| formula | symmetry | case | method | remark | result | observed |
|---|---|---|---|---|---|---|
| Cd$_{2}$Ge$_{2}$PAs$_{3}$ | C2 | - | r2SCAN | - | hole effective mass (harmonic mean over directions) 0.073 m_e; G$_{H}$ 32.85 GPa; E$_{VRH}$ 84.20 GPa; VRH Poisson's ratio 0.282; speed of sound (longitudinal, polycrystalline) 4.516 km s⁻¹ | - |
| In4Ga3As7 | R3m | - | PBEsol | - | mean atomic volume 25.8 Å^3/atom | - |
| ordered Hg$_{0.5}$Zn$_{0.5}$Te | I$\bar{4}$2d | under 1.5 GPa pressure | r2SCAN | - | mean atomic volume 30.8 Å^3/atom | - |
| Mg3PbSe4 | I-42m | - | r2SCAN | - | softest optical mode frequency at q = 0 (negative if unstable) 53.45 1/cm; orientationally averaged electronic relative permittivity ε$_{r}$,∞ 5.169; mean long-wavelength refractive index 2.273; birefringence (n$_{e}$ − n$_{o}$) -0.056 | - |
| Mg2ZnCdS4 | I-4 | - | PBEsol | - | static ε$_{r}$ 7.9 | - |
| Pb2ZnO2Cl2 | C2/m | - | LDA | - | mean atomic volume 18.7 Å^3/atom | - |
| Ir$_{2}$NbAlCa | I$\bar{4}$m2 | - | vdW-DF-C09 | - | formation enthalpy -0.58 eV/atom | - |
| rocksalt thallous bromide | - | - | r2SCAN | - | theoretical band-gap energy 2.51 eV | TlBr (CsCl type, Pm-3m): band gap 2.68 eV (indirect) |
| Ba2MgAl2As4 | C2/m | - | LDA | - | mean atomic volume 24.3 Å^3/atom | - |
| Al$_{4}$CdP$_{4}$Se | R3m | - | PBEsol | - | mean atomic volume 21.7 Å^3/atom | - |
| Zn$_{2}$Sr$_{2}$OSe$_{2}$F$_{2}$ | I4/mmm | at the lattice parameters of Ba$_{2}$Zn$_{2}$OSe$_{2}$F$_{2}$ | PBEsol | without LO-TO splitting | ω$_{max}$(Γ) 333 1/cm | - |
| AlScYN$_{3}$ | P3m1 | uniaxial [1$\bar{1}$00] strain of -0.8% | r2SCAN | - | softest optical mode frequency at q = 0 (negative if unstable) 145.2 1/cm; lattice thermal conductivity (κ$_{xx}$ + κ$_{yy}$ + κ$_{zz}$)/3 at 300 K 7.008 W/m·K; phonon thermal conductivity perpendicular to the c-axis at 300 K 7.093 W/m·K; c-axis lattice thermal conductivity at 300 K 6.837 W/m·K; direction-averaged lattice contribution to the thermal conductivity at 300 K with every element isotopically pure 7.008 W/m·K | - |
| beta-gallium(II) sulfide | P6$_{3}$/mmc | strained +3.38% in shear between [1$\bar{1}$00] and [11$\bar{2}$0] | LDA | - | energy difference ΔE with respect to the unstrained lattice 3.185 meV per atom; shear stress 1.445 GPa | - |
| ZnCuHfSc | P4mm | - | PBEsol | - | ρ$_{calc}$ 8.581 g/cm^3; mean nearest-neighbor separation 2.791 Å; lattice parameter a 3.202 Å; lattice parameter c 6.652 Å; average distance from the Cu site to its 8 nearest neighbors 2.781 Å | - |
| Nb$_{2}$SrBa$_{3}$O$_{9}$ | P$\bar{3}$m1 | (10$\bar{1}$0) in-plane biaxial strain of -1.5% | HSE06 | - | mean atomic volume 15.3 Å^3/atom | unstrained Nb2SrBa3O9 (P63/mmc): volume 16.33 Å³/atom (diffraction) |
| SnAuSb$_{2}$ | Cmmm | - | rev-vdW-DF2 | - | formation enthalpy 0.02 eV/atom | - |
| yttrium niobate | C2/m | - | r2SCAN | - | ρ$_{calc}$ 4.448 g/cm^3; mean nearest-neighbor separation 1.969 Å; lattice parameter a 13.47 Å; lattice constant b 3.975 Å; lattice parameter c 7.140 Å; lattice angle β of the conventional cell 106.3 degrees | YNbO4 (C2/c): density 5.52 g/cm³ |
| Be4SO7 | F-43m | - | GW (G₀W₀@HSE06) | - | theoretical minimum vertical band gap 4.059 eV | - |
| W$_{2}$ScSi$_{2}$ | P4/mbm | - | r2SCAN | - | mean atomic volume 15.3 Å^3/atom | - |
| FeLaSi$_{3}$ | Fmm2 | - | HSE06 | - | mean atomic volume 16.7 Å^3/atom | - |
| Sr2Si2As3P | C2 | - | PBEsol | - | mean atomic volume 24.1 Å^3/atom | - |
| ZnAu$_{2}$GeS$_{4}$ | I$\bar{4}$2m | - | HSE06 | - | average electron effective mass 0.12 m_e | - |
| Ir2ZnAl | I4/mmm | - | PBEsol | - | mean density of states in a window of roughly ±0.4 eV centred on E$_{F}$ 0.325 states/eV per atom; maximum zone-centre vibrational frequency of the computational cell 332.4 1/cm | - |
| orthorhombic SnWO$_{4}$ | - | - | PBEsol | without LO-TO splitting | ω$_{max}$(Γ) 952 1/cm | highest zone-centre phonon 778 cm⁻¹ (powder, micro-Raman spectroscopy) |
| AlCoGe | P4/nmm | - | r2SCAN+SOC | - | theoretical band-gap energy 0.00 eV | - |
| Na2Ag2SeTe | P-6m2 | - | PET-OMAD-S (machine-learned potential) | - | mean atomic volume 23.5 Å^3/atom | - |
| Ba2MgAs2 | Cmc21 | - | PBEsol | doubtful | static ε$_{r}$ 17.4 | - |
| Ta2Nb | P4/nmm | - | HSE06 | - | mean density of states in a window of roughly ±0.2 eV centred on E$_{F}$ 1.172 states/eV per atom | - |
| Li2Ag2TiSe4 | C222 | - | DD-r2SCANH+SOC | - | theoretical minimum vertical band gap 2.861 eV | - |
| Ag$_{2}$SrSe$_{2}$ | P$\bar{3}$m1 | - | PBEsol | - | softest optical mode frequency at q = 0 (negative if unstable) 49.64 1/cm | - |
| RbCsTeF$_{6}$ | P3 | (0001) in-plane biaxial strain of +0.5% | SevenNet-l3i5 (machine-learned potential) | - | mean atomic volume 20.2 Å^3/atom | - |
| RbMgH2F | P4/mmm | - | r2SCAN | - | theoretical minimum vertical band gap 4.514 eV | - |